Simulation summary

Within r²SCAN, Hf<sub>2</sub>LaLiN<sub>4</sub> (Cmcm) (no spin) is found to have a computed lowest direct bandgap of 0.70 eV.
Be<sub>3</sub>Mn (Pmmn) was studied in r²SCAN, where its volume equals 9.0 Å3/atom.
Within r²SCAN, GaV (P4/mmm) is found to have a shear modulus of elasticity of 72 GPa and an elastic modulus (E) of 184 GPa.
Within r2SCAN+rVV10, Si<sub>2</sub>Sb<sub>3</sub> (P-6m2) is found to have a ρ<sub>calc</sub> of 5.41 g/cm3, an energy above the convex hull of competing phases of 327 meV/atom, a cohesive energy of 3.28 eV per atom and a total density of states (TDOS) at E<sub>F</sub> of 0.48 per eV per atom.
VSn<sub>2</sub>O<sub>5</sub> (P2<sub>1</sub>/c) was studied in r2SCAN+U+rVV10, where its ΔH<sub>f</sub> equals -2.07 eV per atom.
Within r2SCAN+rVV10, indium monosulfide (I4/mmm) is found to have a net magnetic moment μ of 0.00 μB per atom.
LiBC (P63/mmc) was studied in the RPA on formation and cohesion (on r2SCAN's orbitals), where its formation energy in the random phase approximation equals -0.47 eV per atom and its cohesive energy in the random-phase approximation equals 5.18 eV per atom.
AgCrZr<sub>2</sub> (Fm-3m) was studied in r²SCAN, where its volume equals 19.8 Å3/atom.
C<sub>12</sub>H<sub>8</sub>N<sub>4</sub>S<sub>2</sub>(101) (P2<sub>1</sub>/c) was studied in r2SCAN+rVV10, where its γ<sub>surf</sub> equals 0.13 J m-2.
CoGaAl (Cmmm) was studied in r²SCAN, where its largest atomic magnetic moment equals 0.51 μ_B, its magnetization equals 0.00 T, its absolute DOS spin polarization at E<sub>F</sub> equals 0.00 % and its energy by which FM order is favored over the best competing order equals -6 meV per magnetic atom.
AgBaSb (P-62m) was studied in r2SCAN+rVV10, where its volume equals 29.9 Å3/atom. In experiments on AgBaSb (P63/mmc), the volume is 30.99 Å³/atom (diffraction).
Fe2(SeO3)3 (P1) was studied in r2SCAN+U+rVV10, where its ρ<sub>calc</sub> equals 4.13 g/cm3.
Within r2SCAN+U, Sc<sub>2</sub>FeCuO<sub>5</sub> (P-6m2) is found to have an energy above the convex hull of competing phases of 45 meV/atom.
Al<sub>4</sub>O<sub>5</sub> (C2/c) was studied in r²SCAN, where its volume equals 11.0 Å3/atom.
C14 Mn<sub>2</sub>Nb(21-30) was studied in r²SCAN, where its γ<sub>surf</sub> equals 2.38 J m-2.
Within r²SCAN, Mn<sub>3</sub>C<sub>2</sub> (Cmcm) is found to have a ρ<sub>calc</sub> of 6.83 g/cm3, a cohesive energy of 4.96 eV per atom and a total density of states (TDOS) at E<sub>F</sub> of 0.317 per eV per atom.